First-principles data

At the PET-OMat-S (machine-learned potential) level, CdCePd [P-62m, No. 189] shows an energy of formation of -0.58 eV per atom. At the DFT (PBEsol) level, Pt2ZnCoO4 [P2/m, No. 10] (-3% biaxial strain in the (100) plane) shows a volume of 10.3 Å³ per atom. At the DFT-LDA level, Mg3PAs [Pmm2, No. 25] (+3% biaxial strain in the (010) plane) shows an energy relative to the unstrained cell of 13.11 meV/atom and a mean in-plane stress, positive in tension of 2.974 GPa. According to DFT (PBE), Ba3Ti3O8 [C2/m, No. 12] (+2% uniaxial strain along [100]) has a volume of 14.6 Å³ per atom. According to PET-MAD-S 1.6 (machine-learned potential), Li4ScNbN4 [P2/m, No. 10] (-1% uniaxial strain along [100]) has an energy relative to the unstrained cell of 0.578 meV/atom and a uniaxial stress, positive in tension of -1.980 GPa. At the vdW-DF-C09 level, TiSi2O6 [C2, No. 5] shows an energy of formation of -2.92 eV per atom. Experiment gives KNbO3 (P4mm) a volume of 12.98 Å³/atom (diffraction). At the DFT (PBEsol) level, tetragonal perovskite KNbO3 shows a volume of 12.8 Å³ per atom. At the TASK level, vacancy-ordered double perovskite Cs2TiCl6 (at 6 GPa) shows a mean electron mass of 2.32 electron masses. When HfO2 (P21/c) is measured, the volume is 11.53 Å³/atom (diffraction). According to DFT (PBE), ferroelectric orthorhombic HfO2 has a volume of 11.1 Å³ per atom. According to DFT (PBE), Ni3Cu3Sn2 [R-3m, No. 166] has a lattice constant a of 4.272 Å, a lattice constant c of 20.97 Å, a density of 9.083 g/cm³ and a mean distance to the nearest neighbour of 2.559 Å. At the DFT (PBE) level, PtNi3Ge2Si2 [Pm, No. 6] (+1.5% biaxial strain in the (001) plane, other dimensions held) shows a mean distance to the nearest neighbour of 2.368 Å, a shortest distance from Pt to its first shell of neighbours of 2.383 Å and a longest distance from Pt to its first shell of neighbours of 2.968 Å. According to DFT-LDA, ZrMo2IrSi4 [Pm, No. 6] has a density of states within about 0.2 eV of the Fermi level of 0.752 states/eV per atom, a spin polarisation near the Fermi level of -2.57 % and a largest spin moment on one atom of 0.307 μB. At the DFT (PBE) level, Hf2ZrO6 [P-3m1, No. 164] (at 15 GPa) shows a mean electron mass of 0.93 electron masses. Measurements on unstrained CsHgF3 (Pm-3m) find a volume of 19.09 Å³/atom (diffraction). According to DFT (PBE), cubic perovskite CsHgF3 (+2% biaxial strain in the (001) plane) has a volume of 20.9 Å³ per atom. At the rigid-ion Morse (force field) level, SnSi3O8 [Cmmm] (Cmmm order) shows a volume of 9.2 Å³ per atom. When Ru (P63/mmc) at ambient pressure is measured, the bulk modulus is 320.8 GPa (298 K, isothermal). According to MACE-MPA-0 (machine-learned potential), hcp Ru [P6_3/mmc, No. 194] (at 4 GPa) has a bulk modulus of 378 GPa.